* MoAg intermetallic in Cmmm, (010) biaxial strain, ε = -2.4%: LAK calculated bandgap 0.00 eV
* AlGa₂N₃ (aluminum gallium nitride) in P3m1: mBJ calculated bandgap 3.38 eV [experiment: AlGa2N3 (alloy, P63mc): band gap 4.09 eV (film, photoluminescence peak)]
* Pb₃SiS₈ in R3̄m, (0001) biaxial strain, ε = +1.6%: GGA-PBEsol calculated bandgap 0.00 eV
* Pt2Al3 in P-3m1, at 8 GPa: LDA calculated bandgap 0.00 eV
* B3 AlP, +0.75% [110]/[001] shear strain: GW (G0W0@PBE) calculated bandgap 2.31 eV [experiment: unstrained AlP (F-43m): band gap 2.45 eV (300 K, indirect)]
* YFe2B2 in I4/mmm, -4.5% biaxial strain in the (100) plane, other dimensions held: GGA-PBE calculated bandgap 0.00 eV
* Ga2AlAs3 in P3m1: LDA calculated bandgap 0.76 eV
* ZrSeTe in P6₃mc: optB88-vdW calculated bandgap 0.00 eV
* Li₂FeCuO₄ (lithium iron copper oxide) in I4̄m2, uniaxial strain ∥ [001]: -1.5%: PBE+U calculated bandgap 0.00 eV
* beta-InSe in P6₃/mmc, (0001) biaxial strain, ε = +0.5%: HSE06@PBE calculated bandgap 0.89 eV [experiment: unstrained InSe (P63/mmc): band gap 1.34 eV (single crystal, 17 K, optical absorption edge)]
* Ge₃SiO₈ in Cmmm, (001) biaxial strain, ε = +3%: GW (G0W0@PBE) calculated bandgap 4.13 eV
* WMoS₃Se in Cm, +3% (100) biaxial strain, out-of-plane dimension fixed: r²SCAN+rVV10 calculated bandgap 0.37 eV
* HfZrSe₄ (hafnium zirconium selenide) in Pc, +2% (010) biaxial strain, out-of-plane dimension fixed: HSE06@PBE calculated bandgap 1.76 eV
* YSeH in P6̄m2: GW (G0W0@PBE) calculated bandgap 2.39 eV
* Ba2Ti2Se3Te3 in P-6m2, on the lattice of Ba2Zr2Se3Te3: GGA-PBEsol calculated bandgap 0.00 eV
* SnSe, sheet: LDA calculated bandgap 0.68 eV
* Hg3PO4Cl in P213: LDA calculated bandgap 2.38 eV
* ZrNbGeSi in R3m: PW91 calculated bandgap 0.00 eV
* AgCdVO₄ (silver cadmium vanadium oxide) in Pnma, uniaxial strain ∥ [001]: -3.6%: HSE calculated bandgap 3.35 eV
* VNbS₄ (vanadium niobium sulfide) in Cmmm, at p = 8 GPa: GGA-PBE calculated bandgap 0.00 eV
* HfZrS₄ (hafnium zirconium sulfide), isolated sheet, biaxial strain ε∥ = -3%: PBE0@PBE calculated bandgap 2.46 eV
* SrPbPCl, sheet: PBE0@PBE calculated bandgap 2.75 eV
* TaNbV₂O₁₀ (tantalum niobium vanadium oxide) in Pm: HSE03 calculated bandgap 2.44 eV
* Bi₅SbSe₉, isolated sheet: optB88-vdW calculated bandgap 0.84 eV
* Sc₃AlO₆ (scandium aluminum oxide) in Cm, in the Ga₃AlO₆ lattice: GGA-PBE calculated bandgap 2.22 eV
* MgAg2In in Fm-3m, -1.5% uniaxial strain along [111]: LDA calculated bandgap 0.00 eV
* Sn₂CrMoTe₆ (tin chromium molybdenum telluride), isolated sheet, in the Ge₂CrMoTe₆ lattice: GGA-PBE calculated bandgap 0.00 eV
* Mg₂SnGeO₆ in R3, uniaxial strain ∥ [11̄00]: -1.6%: vdW-DF-C09 calculated bandgap 3.15 eV
* Pd2Pt3Ni3 in Pmmm, on the lattice of Fe2Pt3Ni3: GGA-PBEsol calculated bandgap 0.00 eV
* 2H-ZnS, (0001) biaxial strain, ε = +1%: GGA-PBE calculated bandgap 2.06 eV [experiment: unstrained ZnS (2H, P63mc): band gap 3.91 eV (2 K, gap at Gamma)]
* InGaS2 in P-6m2, +4.5% biaxial strain in the (0001) plane: r²SCAN+rVV10 calculated bandgap 0.69 eV
* BN in P6̄m2, at p = 1 GPa: HSE06@PBE calculated bandgap 5.61 eV [experiment: BN (P-6m2) at ambient pressure: optical gap 6.04 eV (deep-UV cryogenic micro-photoluminescence of the exciton)]